MgGeO3 in R-3c | DFT-PBE | computed energy band gap: 2.37 eV; vs observed: MgGeO3 (Pbca): optical gap 5.68 eV (polycrystal, 295 K, diffuse reflectance)
ordered In0.5Al0.5N in P3m1, +1.6% biaxial strain in the (0001) plane | DFT-PBEsol | atomic volume: 13.2 Å³/atom
rock-salt LaSe, +1.5% biaxial strain in the (001) plane, other dimensions held | DFT-PBEsol | lowest zone-centre optic mode frequency (negative when imaginary): 172.8 cm⁻¹
intermetallic Ta2WIr in P4/mmm | DFT-PBEsol | D(E) averaged from about 0.2 eV below to about 0.2 eV above E_F: 0.628 states/eV per atom | VRH shear modulus G: 91.80 GPa | VRH Young's modulus: 248.1 GPa | C11: 374.8 GPa | C12: 257.2 GPa | C13: 200.4 GPa
intermetallic AgMo3 in P4/mmm | DFT-PBE | atomic volume: 16.3 Å³/atom
CN2NbTi2 in I4/mmm | PET-OMat-S (machine-learned potential) | B_0: 271 GPa
NaCl-type AsSc, +2.4% biaxial strain in the (001) plane | DFT-PBEsol | atomic volume: 20.6 Å³/atom; vs observed: unstrained AsSc (Fm-3m): volume 20.39 Å³/atom (diffraction)
CPVW in R3m | LAK | atomic volume: 12.3 Å³/atom
ScInN2 in P3m1, -3% biaxial strain in the (0001) plane | DFT-PBE | elastic strain energy: 20.26 meV per atom | mean biaxial stress (tension positive): -7.238 GPa
strontium arsenide SrAs in P-62m | PET-OMAD-S (machine-learned potential) | VRH shear modulus G: 22.62 GPa | VRH Young's modulus: 57.28 GPa | C11: 69.78 GPa | C12: 29.67 GPa | C13: 26.88 GPa | C33: 61.94 GPa
zinc telluride ZnTe, at 2 GPa | PET-OMAD-S (machine-learned potential) | longitudinal sound velocity v_l (polycrystalline): 3.864 km/s | polycrystalline transverse sound velocity: 1.979 km/s | Debye temperature Θ_D from the average sound velocity: 220.1 K; vs observed: ZnTe (F-43m) at ambient pressure: longitudinal speed of sound 3.8 km/s (298 K), Debye temperature 225.3 K (from elastic constants, ultrasonic elastic constants at low temperature)
alpha-quartz O2Si, +1.5% biaxial strain in the (0001) plane | PBE+D3 | atomic volume: 12.4 Å³/atom; vs observed: unstrained O2Si (P3221): volume 12.56 Å³/atom (diffraction)
titanium nickel silicide TiNiSi in F-43m | DFT-PBEsol | electron effective mass m*: 0.85 m₀
AlB2-type YB2 in P6/mmm, +2% uniaxial strain along [11-20], other dimensions held | MACE-MPA-0 (machine-learned potential) (remark: without LO-TO splitting) | highest Γ-point phonon frequency: 592 cm⁻¹
tungsten titanium carbide WTiC in R3m | SevenNet-l3i5 (machine-learned potential) (remark: doubtful: the cell is unstable against strain in DFT) | VRH shear modulus G: 67.05 GPa | VRH Young's modulus: 182.2 GPa | C11: 311.3 GPa | C12: 149.7 GPa | C13: 169.6 GPa | C33: 344.2 GPa
C2MoSi in R3m | DFT-PBEsol | D(E) averaged from about 0.2 eV below to about 0.2 eV above E_F: 0.395 states/eV per atom | average Fermi velocity: 3.140 10⁵ m/s | VRH shear modulus G: 99.18 GPa | VRH Young's modulus: 259.2 GPa | C11: 389.8 GPa | C12: 156.4 GPa
intermetallic NbMo in P4/nmm, 4 + 4 superlattice | DFT-PBEsol | ρ_ph(300 K) in the ab plane: 6.341 uOhm cm | c-axis resistivity due to electron-phonon scattering at 300 K: 10.45 uOhm cm | electron-phonon coupling strength λ: 0.346 | electron mean free path at 300 K: 10.96 nm
A7 Sb, +2% biaxial strain in the (10-10) plane | WC (remark: doubtful) | D(E) averaged from about 0.2 eV below to about 0.2 eV above E_F: 0.089 states/eV per atom
AsF6Li in R-3 | DFT-PBEsol (remark: doubtful) | a: 5.021 Å; vs observed: a = 5.016, c = 13.028 Å (powder XRD)
Al2BGaN4 in I-42m | DFT-PBEsol | orientationally averaged effective hole mass (harmonic average): 0.600 m₀ | VRH shear modulus G: 146.6 GPa | VRH Young's modulus: 362.8 GPa | C11: 355.5 GPa | C12: 166.8 GPa
intermetallic RuAgCu2 in P3m1 | SevenNet-0 (machine-learned potential) | lowest zone-centre optic mode frequency (negative when imaginary): 34.57 cm⁻¹
B2 RuZr | DFT-PBEsol (remark: doubtful) | electron-phonon resistivity at 300 K: 6.4 uOhm cm
Pt4TeS3 in I-42m | PET-OMAD-S (machine-learned potential) | atomic volume: 20.3 Å³/atom
intermetallic MoCu2Al in F-43m | DFT-r2SCAN (remark: doubtful) | atomic volume: 13.5 Å³/atom